Computed values

formula & space group & system & theory & result & measured \\
\hline
TiGeO$_{4}$ & I$\bar{4}$m2 & - & HSE & computed smallest direct gap 4.342 eV; shear modulus (Hill average) 78.60 GPa; Young's modulus (Hill average) 209.8 GPa; elastic constant C11 372.4 GPa; elastic constant C12 128.5 GPa; elastic constant C13 158.7 GPa & - \\
Cd2Zn3S3Se2 & R3m & +2.4% uniaxial strain along [0001] & PBE0 & computed smallest direct gap 2.819 eV & - \\
C$_{2}$H$_{6}$O$_{2}$S & Cmcm & - & DD-r2SCANH & computed smallest direct gap 10.57 eV & - \\
In$_{4}$Al$_{3}$P$_{5}$As$_{2}$ & R3m & +1% uniaxial strain along [11-20] & HSE & computed smallest direct gap 1.700 eV; energy relative to the unstrained cell 0.777 meV/atom; uniaxial stress, positive in tension 1.037 GPa & - \\
YScCu$_{2}$O$_{4}$ & P$\bar{3}$m1 & -3.6% biaxial strain in the (0001) plane & r²SCAN & computed smallest direct gap 2.686 eV & - \\
RbScHf$_{2}$O$_{6}$ & P4/mmm & on the lattice of RbAlHf2O6 & HSE & computed smallest direct gap 3.208 eV & - \\
CO$_{2}$ (carbon dioxide) & P4$_{2}$/mnm & - & DD-RSH-CAM & computed smallest direct gap 12.83 eV & - \\
Ca3Ti2O7 & Cmc21 & +1.5% biaxial strain in the (001) plane & PBE0 & computed smallest direct gap 4.712 eV & unstrained Ca3Ti2O7 (Cmc21): band gap = 3.94 eV (single crystal, 300 K, optical absorption) \\
C$_{20}$Br$_{14}$N$_{4}$ & P$\bar{1}$ & at 3 GPa & HSE06+D3(BJ) & computed smallest direct gap 1.847 eV & - \\
Ga2Te3 & P61 & - & GGA-PBEsol & computed smallest direct gap 0.581 eV & - \\
orthorhombic lanthanum orthotantalate & - & +2.25% shear strain between [001] and [100] & mBJ & computed smallest direct gap 4.581 eV & - \\
K$_{2}$Rb$_{2}$TeSe & Imma & - & r2SCANh & computed smallest direct gap 2.955 eV & - \\